When Rb2SrCaAsP (Pmm2) ((1+1) SL) is calculated with DFT-PBEsol, the transverse elastic wave velocity in the polycrystal is 1.738 km/s and the elastic Debye temperature θ_D is 176.7 K. When CoIr2PdGe4 (Pm) is calculated with DFT-r2SCAN, the unit cell dimension a is 5.518 Å, the b-axis lattice constant is 3.495 Å, the c-axis lattice parameter is 6.256 Å, the crystallographic density D_x is 11.57 g/cm^3, the mean nearest-neighbour distance is 2.419 Å and the β angle of the conventional unit cell is 90.38 deg. We ran DFT-r2SCAN on FePt4Pd3 (I4/mmm) and found that its net magnetic moment μ is 0.8 Bohr magnetons per atom. In experiments on MgB2 (P6/mmm), a = 3.086, c = 3.521 Å (hexagonal) and the density is 2.62 g/cm³ (theoretical (X-ray) density). When AlB2-type MgB2 (P6/mmm) is calculated with DFT-r2SCAN, the unit cell dimension a is 3.069 Å, the c-axis lattice parameter is 3.497 Å, the crystallographic density D_x is 2.673 g/cm^3, the mean nearest-neighbour distance is 2.011 Å and the Mg–neighbour distance averaged over the 12 closest atoms is 2.489 Å. When LaLuO3 (P2/m) ((1+1) SL) is calculated with DFT-HSE06, the crystallographic density D_x is 8.180 g/cm^3, the mean nearest-neighbour distance is 2.276 Å, the unit cell dimension a is 5.990 Å, the b-axis lattice constant is 3.791 Å, the c-axis lattice parameter is 6.473 Å and the β angle of the conventional unit cell is 91.33 deg. When Zr4S4Se3Te (P3m1) is calculated with r2SCAN+D3(BJ), the electronic DOS in a window of about ±0.4 eV centered on the Fermi energy is 0.217 states/eV per atom. We ran DFT-HSE06 on Ba2La4FeCo (R3m) (1 + 1 superlattice) and found that its electronic DOS in a window of about ±0.4 eV centered on the Fermi energy is 0.863 states/eV per atom. When a two-dimensional structure of Ga2TeSe (parallel-stacked bilayer with Se in the hollow position) is calculated with DFT-r2SCAN (remark: doubtful), the EA is 3.7 eV. When BaLaCuS3 (P21/m) is calculated with PET-MAD-S 1.6 (machine-learned potential), the Hill-averaged shear modulus G_H is 26.99 GPa, the E_VRH is 68.66 GPa, the Voigt-Reuss-Hill Poisson ratio ν_VRH is 0.272, the aggregate compressional wave velocity V_P is 4.343 km/s, the transverse elastic wave velocity in the polycrystal is 2.431 km/s and the elastic Debye temperature θ_D is 270.5 K. When PdPtZn2O4 (R-3m) ((2+2) SL) is calculated with DFT (LDA), the electronic DOS in a window of about ±0.4 eV centered on the Fermi energy is 0.614 states/eV per atom. We ran vdW-DF on Ti4GeBCP (P3m1) ((1+1) SL) and found that its electronic DOS in a window of about ±0.4 eV centered on the Fermi energy is 0.487 states/eV per atom. We ran OFR2 on MoMnFeGa (F-43m) and found that its electronic DOS in a window of about ±0.4 eV centered on the Fermi energy is 0.453 states/eV per atom. When HfTiInAl (P4mm) is calculated with DFT-HSE06, the E_form is -0.3 eV per atom. We ran DFT-PBEsol on ZnHfO3 (R3c) and found that its electron band mass is 0.39 m₀. We ran r2SCAN+D3(BJ) on Ga2SeS (P6_3mc) and found that its E_form is -0.7 eV per atom. When RhPtAg (P2/m) ((1+1) SL) is calculated with rMS-RPBEl, the volume is 15 Å³ per atom. When CaPb2Se3 (Immm) is calculated with DFT-r2SCAN, the E_form is -1.2 eV per atom. As measured, InCl (P213) has a volume of 29.56 Å³/atom (diffraction). When InCl (Fm-3m) is calculated with AFQMC, the volume is 33 Å³ per atom. When Ti3Pt (Pm-3n) is measured, the band gap is 0 eV (A15, a metal, no gap). When Cr3Si-type Ti3Pt is calculated with DFT-HSE06, the theoretical VBM–CBM gap is 0.0 eV. When Pd2B (I4/mcm) is calculated with RPA@r2SCAN, the E_form is -0.1 eV per atom. We ran LDA (VWN) on ScInN2 (Cmmm) ((1+1) SL) and found that its electron band mass is 0.32 m₀. When Ti2RuIr (Fm-3m) is calculated with vdW-DF2 (remark: doubtful: it includes the strain energy of another functional's geometry), the E_form is -0.7 eV per atom. We ran DFT-HSE06 on ScSF (P4/nmm) and found that its electron band mass is 0.44 m₀. When ScInO3 (R3c) is calculated with DFT-PBEsol, the volume is 12 Å³ per atom. When YCu3AsP (P-3m1) ((2+2) SL) is calculated with DFT-HSE06, the electronic DOS in a window of about ±0.4 eV centered on the Fermi energy is 0.055 states/eV per atom. When Cu2GeTeSe2 (Cmc2_1) is calculated with DFT-r2SCAN, the crystallographic density D_x is 5.790 g/cm^3, the mean nearest-neighbour distance is 2.421 Å, the unit cell dimension a is 11.91 Å, the b-axis lattice constant is 6.989 Å, the c-axis lattice parameter is 6.687 Å and the Te–neighbour distance averaged over the 4 closest atoms is 2.612 Å. We ran DFT-HSE06 on Cs2HfF4Br2 (C2/m) (remark: doubtful: it relaxed to a cell whose proportions differ from the given one's by over 8%) and found that its E_form is -3.0 eV per atom. We ran DFT-HSE06 on Fe2CoNi4W (P4/mmm) (1 + 1 superlattice) (remark: doubtful) and found that its E_form is 0.0 eV per atom. When NaRhSe2 (R-3m) is calculated with DFT-PBEsol, the electron band mass is 0.25 m₀. When Ti4ZnRh (P4/mmm) (1 + 1 superlattice) is calculated with DFT-r2SCAN, the E_form is -0.4 eV per atom. When MgCdTeSe (P4mm) (2 + 2 superlattice) is calculated with DFT-HSE06 (remark: doubtful: it includes the strain energy of another functional's geometry), the E_form is -0.8 eV per atom. We ran DFT-HSE06 on Sr2MgZnP2F2 (P2_1/m) ((2+2) SL) and found that its photon energy at which the absorption coefficient reaches 10 μm⁻¹ is 3.601 eV, its reflectance R at λ = 589 nm is 19.26 %, its index of refraction n for 589 nm light is 2.564, its Im(ñ) at 589 nm is 0.000, its index of refraction n for 193 nm light is 1.484 and its Im(ñ) at 193 nm is 2.446.